Computed values

With DFT-r2SCAN, we obtain for FeScF₆ in R3̄ a mass density of 3.187 g/cm3, an average nearest-neighbor distance of 1.943 Å, a unit-cell edge length c of 13.71 Å and a ⟨dNN⟩ (Sc site, 6-fold coordination) of 2.017 Å.
Calculations on Sn2OFBr in Cmme with DFT-PBEsol yield an average volume per atom of 19.7 Å³/atom.
Calculations on In₄NAs₂P in R3m with DFT-HSE06 yield an average volume per atom of 24.3 Å³/atom.
Calculations on Ga₄P₃Sb in Amm2 (in the In₄P₃Sb lattice) with DFT-PBEsol yield a lowest zone-centre optic mode frequency (negative when imaginary) of 62.83 1/cm.
Calculations on Ti₄Pt₄Ge₃Si in Pmm2 with DFT-PBEsol (remark: without LO-TO splitting) yield a highest-frequency Γ mode without LO–TO splitting of 338 1/cm.
With r²SCAN+SOC, we obtain for La₄Pt₄MgCd in C2/m an average DOS within approximately ±0.4 eV of the Fermi level of 0.647 states/eV per atom.
With SCAN+rVV10, we obtain for Si₇C in Amm2 an average DOS within approximately ±0.2 eV of the Fermi level of 0.059 states/eV per atom.
Calculations on As₂Te₃ in C2/m with HSE06+D3(BJ) yield a computed band-gap energy of 0.26 eV. Experimentally, As2Te3 (monoclinic, C2/m) has a band gap of 1.0 eV (0 K).
With DFT-r2SCAN, we obtain for LaSc₂Si₃ in P4/mmm an E_form of -0.54 eV per atom.
With DFT-r2SCAN, we obtain for BaAgI₂Br in C2 a computed band-gap energy of 3.37 eV.
With PBEsol+D3(BJ), we obtain for ZnIn₃AsTe₄ in P1 a direction-averaged hole mass mh (harmonic mean) of 0.142 m0.
With optPBE-vdW, we obtain for CdAs₂ in I4₁22 (biaxial ε∥ = -3%, (110) plane) an average volume per atom of 25.6 Å³/atom.
Calculations on ZrHfCN in I4̄m2 with mBEEF yield an average volume per atom of 12.1 Å³/atom.
Calculations on InGa₃Al₂P₆ in Pmm2 with DFT (LDA) yield a computed band-gap energy of 1.25 eV.
Calculations on Cd₂Zn₂S₃Se in Cmm2 (+3.6% axial strain in the [010] direction) with r²SCAN0 yield a computed band-gap energy of 3.10 eV.
Calculations on SnZrPb₂O₇ in C2 with DFT-HSE06 yield a ⟨dNN⟩ (Pb site, 4-fold coordination) of 2.121 Å.
Calculations on TiAg₂ in Cmmm with rSCAN (remark: doubtful: it includes the strain energy of another functional's geometry) yield an E_form of 0.12 eV per atom.
With PET-MAD-S 1.6 (machine-learned potential), we obtain for NaPbSeI in R3m a lowest zone-centre optic mode frequency (negative when imaginary) of 50.98 1/cm, a mean phonon thermal conductivity κph at a temperature of 300 K of 0.880 W m-1 K-1, a phonon thermal conductivity perpendicular to the c-axis at room temperature of 1.002 W m-1 K-1, a lattice thermal conductivity κL along c at room temperature of 0.637 W m-1 K-1 and an isotropic average of the lattice thermal conductivity tensor at room temperature in the absence of isotopic disorder of 0.882 W m-1 K-1.
Calculations on MgLa₂TiO₆ in C2/m (+2.4% axial strain in the [001] direction) with HISS yield a computed smallest direct gap of 5.661 eV.
With BEEF-vdW, we obtain for WSi₂C₃ in Imm2 (+1.5% axial strain in the [001] direction) an average volume per atom of 11.4 Å³/atom.
With DFT-HSE06, we obtain for PtPbBiO₆ in P312 an average DOS within approximately ±0.2 eV of the Fermi level of 0.277 states/eV per atom, an arithmetic mean of the Voigt and Reuss shear moduli of 53.12 GPa, an isotropic Young's modulus in the Voigt–Reuss–Hill (VRH) scheme of 137.5 GPa, a stiffness matrix element C11 of 236.4 GPa, a stiffness matrix element C12 of 115.5 GPa and a stiffness matrix element C13 of 73.69 GPa.
With PBEsol+D3(BJ), we obtain for InGaAlAs₃ in P3m1 (+1.5% axial strain in the [0001] direction) an E_strained − E_unstrained of 1.921 meV/atom and an applied uniaxial stress (σ > 0 for tension) of 1.775 GPa.
With r²SCAN+rVV10, we obtain for Zr₂Pd₄ZnAl in P3̄m1 a computed band-gap energy of 0.00 eV.
With PET-OMAD-S (machine-learned potential), we obtain for MgPt₆Cu in Fm3̄m a bulk modulus B0 of 208 GPa.
With sX-LDA, we obtain for RbLaSnBr₆ in P312 (+2% biaxial strain in (112̄0), no Poisson relaxation) a computed band-gap energy of 3.97 eV.
With r²SCAN+D3(BJ)-ATM, we obtain for double perovskite K₂LiAlH₆ (+1.6% biaxial strain in (001), no Poisson relaxation) a static εr of 9.2.
Calculations on Tl₂MoO₂S₂ in C2/c with DFT-HSE06 yield a mass density of 5.441 g/cm3, an average nearest-neighbor distance of 2.212 Å, an a-axis length of 11.09 Å, a length of lattice vector b of 7.492 Å, a unit-cell edge length c of 10.21 Å and a β angle of the conventional unit cell of 120.2 °.
Calculations on Mg₂AgAlSe₄ in I4̄2m (biaxial ε∥ = +2.4%, (001) plane) with HISS yield a computed smallest direct gap of 3.323 eV, an E_strained − E_unstrained of 4.391 meV/atom and a half-trace of the in-plane stress tensor (compression negative) of 1.132 GPa.
Calculations on Ga₂PN in Cm with DFT-r2SCAN yield a mass density of 4.942 g/cm3, an average nearest-neighbor distance of 2.077 Å, an a-axis length of 12.96 Å, a length of lattice vector b of 3.530 Å, a unit-cell edge length c of 6.091 Å and a β angle of the conventional unit cell of 117.2 °.
Calculations on WAlS₄ in Cmmm with DFT-r2SCAN (remark: without LO-TO splitting) yield a highest-frequency Γ mode without LO–TO splitting of 442 1/cm.
With r²SCAN+SOC, we obtain for Lu₂Se₃ in R3̄c an average volume per atom of 27.0 Å³/atom.
Calculations on 33R-SiC in R3m (biaxial ε∥ = +1%, (112̄0) plane) with Tersoff (force field) yield an average volume per atom of 10.0 Å³/atom. In experiments on unstrained SiC (P3m1), the volume is 10.34 Å³/atom (diffraction).